Computed values

Within MACE-MPA-0 (machine-learned potential), PbGaPt2Mg4 (P-6m2) is found to have a shear modulus (Hill average) of 26.99 GPa, a Young's modulus (Hill average) of 72.78 GPa, an elastic constant C11 of 120.2 GPa, an elastic constant C12 of 92.52 GPa, an elastic constant C13 of 32.25 GPa and an elastic constant C33 of 165.4 GPa.

Within PBEsol+DMFT, IrRuLaAsP (Imm2) is found to have a largest lasting moment of a d shell in the paramagnet of 0.000 μB, a largest instantaneous moment of a d shell of 1.451 μB and a mass enhancement of the quasiparticles of 1.034.

Li2Ce2O2TeS (Imma) was studied in SOGGA, where its formation energy equals -2.18 eV per atom.

Within evGW0@r2SCAN, Ge2H6O2S (Cmcm) (-2.25% uniaxial strain along [010], other dimensions held) is found to have a calculated smallest direct gap of 5.628 eV.

Within HSE06 hybrid DFT, TiCrP8 (C2) is found to have a density of states within about 0.2 eV of the Fermi level of 0.190 states/eV per atom, a spin polarisation near the Fermi level of -87.69 % and a largest spin moment on one atom of 2.038 μB.

Within HSE06 hybrid DFT, ordered Cd0.5Zn0.5Se (Pna2_1) is found to have a calculated smallest direct gap of 1.916 eV. When Cd0.5Zn0.5Se (alloy, F-43m) is measured, the band gap is 2.1 eV (experimental value quoted from Adachi's 2009 compilation).

silicon(IV) bromide (C2/c) (at 8 GPa) was studied in HSE06+D3, where its lattice constant a equals 11.04 Å, its lattice constant b equals 4.963 Å, its lattice constant c equals 9.863 Å, its density equals 4.784 g/cm³, its mean distance to the nearest neighbour equals 2.161 Å and its mean distance from the Si site to its 4 nearest neighbours equals 2.161 Å. As measured, SiBr4 (phase not stated) at ambient pressure has a density of 3.292 g/cm³ (202 K).

Within DFT-LDA, magnesium indium selenide (P-42m) (remark: doubtful: it includes the strain energy of another functional's geometry) is found to have a formation energy of -0.73 eV per atom.

BiNb2TaO10 (Cm) (at 8 GPa) was studied in GGA-PBEsol (remark: doubtful), where its electron effective mass equals 1.67 electron masses.

WSSe (P3m1) was studied in DD-r2SCANH, where its calculated band gap equals 1.20 eV. In experiments on WSSe (R3m), the optical gap is 1.84 eV (film, 1 layer, photoluminescence band centre).

Cd3BeTe3S (R3m) was studied in PET-OMAD-S (machine-learned potential), where its bulk modulus equals 48 GPa.

Within PET-MAD-S 1.6 (machine-learned potential), Ga7P2Bi2Sb3 (R3m) (at 8 GPa) is found to have a volume of 24.2 Å³ per atom.

Pt5CoFe (R3m) was studied in SevenNet-l3i5 (machine-learned potential), where its volume equals 14.4 Å³ per atom.

Within GGA-PBEsol, Cu2Mn (Cmcm) is found to have a volume of 12.1 Å³ per atom.

Within vdW-DF-C09, Al2Zn2N2SO (Pm) (on the lattice of Zn2Ga2N2SO) is found to have an electron effective mass of 0.23 electron masses.

C14H14Cl2N2OZn (P-1) (at 3 GPa) was studied in HSE06+D3(BJ) (remark: doubtful), where its hole mass (harmonic mean over directions) equals 1.755 m_e.

CuNCO (P2_1/m) (+1.5% biaxial strain in the (001) plane) was studied in r2SCAN+D3(BJ), where its volume equals 13.0 Å³ per atom.

ordered Cd0.25Zn0.75S0.5Se0.5 (Pmm2) was studied in PET-MAD-S 1.6 (machine-learned potential), where its bulk modulus equals 64 GPa.

Within r2SCAN+D3(BJ), SnHfSe2Te2 (Pm) (-3% biaxial strain in the (001) plane) is found to have a volume of 28.3 Å³ per atom.

Within r2SCAN+rVV10, C2A (Immm) (remark: doubtful: it includes the strain energy of another functional's geometry) is found to have a formation energy of -2.99 eV per atom. As measured, Ca2Al2O5 (amorphous) has a formation enthalpy of -695 kcal/mol (298 K, glass).

TiTaSi4 (P2/c) (-0.75% biaxial strain in the (100) plane) was studied in HSE06 hybrid DFT, where its calculated band gap equals 0.00 eV.

Within GGA-PBEsol, Pt2Co3 (P-3m1) (-1.5% biaxial strain in the (0001) plane) is found to have a lattice constant a of 2.592 Å, a lattice constant c of 21.36 Å, a density of 15.15 g/cm³, a mean distance to the nearest neighbour of 2.491 Å, a shortest distance from Pt to its first shell of neighbours of 2.592 Å and a longest distance from Pt to its first shell of neighbours of 2.899 Å.

Fe6Co3PdNi2 (P4/mmm) was studied in SevenNet-0 (machine-learned potential), where its elastic constant C44 equals 74.53 GPa, its Poisson's ratio (Hill average) equals 0.336, its longitudinal speed of sound in a polycrystal equals 4.554 km/s, its transverse speed of sound in a polycrystal equals 2.265 km/s and its elastic Debye temperature equals 332.7 K.

Within GGA-PBEsol, ZrSiC2 (P3m1) (+1.5% biaxial strain in the (0001) plane) is found to have an electron effective mass of 0.32 electron masses.